DFT results

Pt4Yb3 in R-3, #148, neutral platinum vacancy (V_Pt) (site 1 of 3), 28 atoms/cell by r2SCAN (remark: doubtful: the average over energy may be far from the value at the Fermi level itself, and can even change the other way) => electronic DOS in a window of about ±0.4 eV centered on the Fermi energy 6.791 states/eV per atom
CdMg2Se4Zn(100) surface in I-42m, #121, 11.8-Å-thick slab by HSE06 => calculated Eg (direct) 1.570 eV
Ca2In3 in Fdd2 by PBEsol (remark: without LO-TO splitting) => maximum zone-center phonon frequency (no LO-TO splitting) 177 cm-1
Ag3Al2NiTi6 in I4mm, #107 by r2SCAN => formation enthalpy -0.13 eV/atom
Ga3NP2 in I-4m2, #119 by HSEsol => calculated Eg (direct) 1.020 eV, median of the optical transition energies 5.696 eV
CuO6Ta2(100) surface in Imm2, #44, 5.7-Å-thick slab by r2SCAN => surface energy σ 0.85 J/m2
Sc5CSe4 in I4/m, Br substituting for Se, 1 in 12 by r2SCAN => energy of substitution 1.40 eV
CHf6N5 in C2/m, #12 by PBEsol => formation enthalpy -1.82 eV/atom
Ir2MoRh in Cmcm, #63, nickel incorporated on the rhodium sublattice (Ni_Rh), 1/8 substitution by PBEsol => energy of substitution 0.49 eV
Ga12Gd4Pd in Im-3m, #229, tin incorporated on the gallium sublattice (Sn_Ga) (9-fold site), 1/24 substitution by PBEsol => lattice parameter a 8.581 Å, mean distance between the dopant and its 9 nearest neighbours 2.963 Å, change in average atomic volume 1.523 %
BGa2N2P(100) surface in Imm2, #44, 9.6-Å-thick slab by PBEsol+D3(BJ) => ionization potential (IP) 5.24 eV
B20 NiSi in P213, Sn substituting for Ni, 1 in 16 by PBEsol => electronic DOS in a window of about ±0.4 eV centered on the Fermi energy 0.358 states/eV per atom
fluorite-type PtSn2 in Fm-3m, #225, gold incorporated on the tin sublattice (Au_Sn), 1/16 substitution by TM => electronic DOS in a window of about ±0.4 eV centered on the Fermi energy 0.352 states/eV per atom
CsRhSe2(11-20) surface in P-3m1, #164, 7.7-Å-thick slab by PBEsol => ionization potential (IP) 3.14 eV
Al8CaMn4 in I4/mmm, #139, neutral manganese vacancy (V_Mn), 26 atoms/cell by PBEsol (remark: doubtful) => average outward relaxation of the first-neighbor shell around the defect 0.022 Å, greatest distance moved by any host atom 0.125 Å
As4CaHfY2 in P2/m, #10, bismuth incorporated on the calcium sublattice (Bi_Ca), 1/4 substitution by r2SCAN => energy of substitution 3.32 eV
ilmenite-type MgGeO3 in R-3, (10-11) surface, 16.4 Å film by PBEsol => electron affinity χ 3.41 eV
Nb5Se4 in I4/m, #87 by HSE06 => calculated VBM–CBM gap 0.00 eV; vs expt.: band gap = 0 eV (a metal, no gap)
Mg2MnS6Sc2, thin (110)-oriented layer, roughly 10 angstroms thick, using the ordered phase's crystallographic axes, outermost sulfur atoms replaced by oxygen by HISS => electron affinity χ 2.03 eV
CdI2-type SiS2 in P-3m1, sheet, 3 layers by rMS-RPBEl => ionization potential (IP) 6.43 eV
BiGaO3 in Pmc2_1, #26 by HSE06 => calculated VBM–CBM gap 3.66 eV
AgHfPd2(110) surface in P4/mmm, #123, 4.8-Å-thick slab by r2SCAN => work function φ 4.23 eV
CoTi5 in P6_3/mmc, #194 by r2SCAN => electronic DOS in a window of about ±0.4 eV centered on the Fermi energy 1.137 states/eV per atom
InGaNAs in Pmm2, neutral N vacancy, 32-atom cell by r2SCAN => average outward relaxation of the first-neighbor shell around the defect -0.199 Å, greatest distance moved by any host atom 0.804 Å